crystal, space group, case, theory, remark, result, measured
L12 TaRh3, -, -, PBE, -, volume 15 A^3/atom, volume = 14.38 Å³/atom (diffraction)
trigonal Si2CGe, P3m1, under uniaxial strain of +1.5% in the [1-100] direction, PBEsol, -, avg. transverse strain εT -0.368 %, -
rhombohedral Al2AsSb, R3m, under +1.2% shear between [0001] and [1-100], PET-OMat-S (machine-learned potential), -, total energy per atom referenced to zero strain 0.323 meV per atom; tangential stress 0.331 GPa, -
hexagonal cesium nickel chloride, P6_3/mmc, -, PBEsol, -, total magnetic moment per atom 0.4 μB per atom, -
berlinite AlPO4, P3221, at 5 GPa, PBE, -, change in cell volume -12.00 %, -
cubic RbKTiCl6, F-43m, under uniaxial strain of +1% in the [001] direction, GW (G0W0 from PBEsol), -, theoretical band-gap energy 4.7 eV, -
monoclinic GaAlAs2, Cm, "ordered, space group P1", PET-MAD-S 1.6+D3(BJ) (machine-learned potential), -, volume 23 A^3/atom, -
LiNbO3, C2/m, -1.6% uniaxial strain along [010], PBEsol, -, distance from Li to its farthest first-shell neighbor 2.095 Å; avg. transverse strain εT 0.143 %, -
orthorhombic CoCuSi2, Pmn2_1, -, PBE, -, DOS within ~0.2 eV of EF 0.395 states/eV per atom, -
orthorhombic CrPbO4, Cmmm, biaxially strained by +1% in the (001) plane, PBE, -, total magnetic moment per atom 0.3 μB per atom, -
monoclinic SnSi5Ge6, Cm, under uniaxial strain of +1.2% in the [100] direction, PBE, -, length of lattice vector a 13.53 Å; b-axis lattice constant 4.029 Å; length of lattice vector c 11.42 Å; mass density 4.108 g/cm^3; average nearest-neighbor distance 2.449 Å; shortest bond length from Sn to its first coordination sphere 2.598 Å, -
Sr4As2O, I4/mmm, -, PBEsol, -, electron effective mass 0.24 m0, -
orthorhombic AlSc2N3, Immm, -, MACE-MPA-0 (machine-learned potential), -, volume 11 A^3/atom, -
tetragonal MnFePt6, P4/mmm, -, PBEsol, -, total magnetic moment per atom 1.1 μB per atom, -
hexagonal ZrRuC, P-62m, biaxially strained by +1.2% in the (11-20) plane, PBE, -, length of lattice vector a 6.372 Å; length of lattice vector c 3.346 Å; mass density 8.742 g/cm^3; average nearest-neighbor distance 2.386 Å; shortest bond length from C to its first coordination sphere 2.230 Å; distance from C to its farthest first-shell neighbor 2.553 Å, -
hexagonal MgZn, P-6m2, biaxially strained by +0.75% in the (0001) plane, LDA, -, "DOS within ~0.2 eV of EF 0.299 states/eV per atom; mean Fermi speed 11.16 10⁵ m/s; total energy per atom referenced to zero strain 0.591 meV per atom; average in-plane normal stress (+ tensile, − compressive) 0.788 GPa", -
rhombohedral Cd5S2SeTe2, R3m, under uniaxial strain of -0.75% in the [0001] direction, HSE06, -, theoretical minimum direct band gap 0.891 eV, -
wurtzite aluminum arsenide, P6_3mc, -, PBEsol, -, Debye temperature from elastic constants 373.9 K, "AlAs (sphalerite, F-43m): Debye temperature = 417 K"
Ta2WMoP4, Pmm2, +0.5% uniaxial strain along [100], PET-OMAD-S (machine-learned potential), -, "total energy per atom referenced to zero strain 0.218 meV per atom; uniaxial stress (+ tensile, − compressive) 0.947 GPa", -
cubic nickel, Fm-3m, -, PBE, -, Debye temperature from elastic constants 482.9 K, Debye temperature = 375 K (fcc)
tetragonal CoRu, P4/mmm, -, LDA (VWN), doubtful, total magnetic moment per atom 0.0 μB per atom, -
vanadium ditelluride, -, "freestanding sheet, +2.25% in-plane uniaxial strain perpendicular to the shortest lattice vector, other dimensions fixed", LDA, -, largest atomic spin magnetic moment 0.644 μ_B, -
hexagonal indium monotelluride, P6_3/mmc, -, PBE+D3(BJ), -, volume 35 A^3/atom, InTe (Fm-3m): volume = 29.22 Å³/atom (diffraction)
Al4C2Ge, R3m, -, r2SCAN+rVV10, -, DOS within ~0.2 eV of EF 0.229 states/eV per atom, -
orthorhombic Nb2S5, Cmmm, -, PBE, -, length of lattice vector a 4.926 Å; b-axis lattice constant 14.81 Å; length of lattice vector c 4.768 Å; mass density 3.305 g/cm^3; average nearest-neighbor distance 2.397 Å; shortest distance between niobium and a neighbouring atom 2.360 Å, -
B20 RuGe, P213, +1% biaxial strain in the (111) plane, GW (G0W0 from PBE), "doubtful: the step to a band edge, which was taken from another method's bands, may not hold here", theoretical band-gap energy 0.2 eV, "unstrained RuGe (B20 cubic, P213): band gap = 0.15 eV (ceramic, electrical resistivity)"
cubic selenium, Pm-3m, -, r2SCAN+D3(BJ), -, DOS within ~0.2 eV of EF 0.463 states/eV per atom; mean Fermi speed 16.58 10⁵ m/s, -
monoclinic InGaP2, Cm, at 1.5 GPa, PBEsol, -, harmonic mean of the directional hole effective masses 0.180 m0, -
trigonal ScGe2InTe5, P3m1, -, rVV10, -, softest optical mode frequency at q = 0 (negative if unstable) -41.00 cm^-1, -
YAu2Cd, Fm-3m, -, r²SCAN, -, mass density 11.88 g/cm^3; average nearest-neighbor distance 3.001 Å; length of lattice vector a 6.931 Å; mean bond length between the Cd site and its 8 nearest neighbours 3.001 Å, -
rhombohedral ZrTiGe2, R-3m, -, PBE, -, volume 19 A^3/atom, -
hexagonal zinc selenide, P6_422, -, PBE, -, mass density 5.614 g/cm^3; average nearest-neighbor distance 2.523 Å; length of lattice vector a 4.020 Å; length of lattice vector c 9.150 Å; mean bond length between the Se site and its 4 nearest neighbours 2.523 Å, "ZnSe (F-43m): density = 5.3 g/cm³ (polycrystal, hot-pressed)"